## HfTa2CrC3 (space group R3m)
GGA-PBEsol results
atomic volume: 12 Å3/atom

## Ca2Ir4InSi3 (space group P-4m2)
TPSS results
remark: doubtful: it includes the strain energy of another functional's geometry
formation energy from the elements: -0.7 eV per atom

## BaMo2O4 (space group I41/amd)
BLYP results
magnetization M: 0.0 μ_B/atom

## vacancy-ordered double perovskite Rb2TeCl6 (space group Fm-3m)
r2SCAN meta-GGA results
atomic volume: 30 Å3/atom
experimental value: volume 29.66 Å³/atom (diffraction)